## ordered SrZr0.5Hf0.5O3 in Fm-3m, #225
HSE06@PBE results
calculated direct band gap: 5.370 eV

## Y2Se2HI in Pmm2, #25, +1.5% biaxial strain in the (010) plane
PBEsol results
calculated direct band gap: 0.429 eV

## ordered CaS0.5Te0.5 in P-6m2, #187
LDA results
calculated direct band gap: 2.512 eV

## ZrSiN2O in Cc, #9
PBEsol results
calculated direct band gap: 3.369 eV

## Mo2SeTe3 in P3m1, +0.75% biaxial strain in the (0001) plane
HSE06@PBE results
calculated direct band gap: 1.372 eV

## WSe2, sheet
r²SCAN results
calculated direct band gap: 1.640 eV

## MgZrO3 in P4mm
B3LYP results
calculated direct band gap: 4.656 eV

## SnGeSi4 in Cm, #8, +0.8% uniaxial strain along [100]
LAK results
calculated direct band gap: 0.407 eV

## TiWO5 in Cc, +0.8% biaxial strain in the (100) plane
PBE results
calculated direct band gap: 2.265 eV

## brookite (titanium(IV) oxide)
B3LYP results
calculated direct band gap: 4.144 eV
measured: band gap = 3.2 eV (brookite)

## Sn3SrBa2O9 in P-3m1, #164, on the lattice of Ba2SrTi3O9
RPBE results
calculated direct band gap: 1.326 eV

## HfZrSnS6 in P3m1, -1% biaxial strain in the (0001) plane
HSE06@PBE results
calculated direct band gap: 2.458 eV

## aluminium trichloride in C2/m, #12, +0.75% biaxial strain in the (001) plane
HSE06 results
calculated direct band gap: 6.672 eV

## wurtzite CdS in P63mc, +2.4% biaxial strain in the (0001) plane, other dimensions held
PBE0@PBE results
calculated direct band gap: 2.694 eV
measured: unstrained CdS (P63mc): band gap = 2.5 eV (298 K)

## 3C-carborundum
HSEsol results
calculated direct band gap: 5.696 eV
measured: smallest direct gap = 6.0 eV (3C, 298 K)

## ordered Hf0.25Zr0.75O2 in Immm, #71, on the lattice of HfTi3O8
HSE06 results
calculated direct band gap: 5.582 eV

## Hf2PbSnO6 in Amm2, #38, +1% biaxial strain in the (010) plane
r²SCAN results
calculated direct band gap: 2.831 eV

## Sn3TiS7Te in R3m, #160
HSE06 results
calculated direct band gap: 0.807 eV

## ZrSi3O8 in P3, #143, +0.8% uniaxial strain along [0001]
r²SCAN results
calculated direct band gap: 5.616 eV

## ScTaO4 in Cmc21, +3% biaxial strain in the (001) plane, other dimensions held
PBEsol results
calculated direct band gap: 3.145 eV

## cubic aluminium nitride in F-43m, #216, at 3 GPa
PBEsol0 results
calculated direct band gap: 6.695 eV
measured: AlN (F-43m): smallest direct gap = 5.93 eV (film, spectroscopic ellipsometry)

## Ga3BAs4 in P-43m, #215
GW (G0W0@PBE) results
calculated direct band gap: 1.176 eV

## stannous selenide, atomically thin sheet, on the lattice of GeSe
GLLB-SC results
calculated direct band gap: 1.871 eV

## InGaO3 in C2/m, #12, at 2 GPa
PBEsol results
calculated direct band gap: 1.446 eV
measured: InGaO3 (β-Ga2O3 type, C2/m) at ambient pressure: band gap = 3.3 eV (approximate)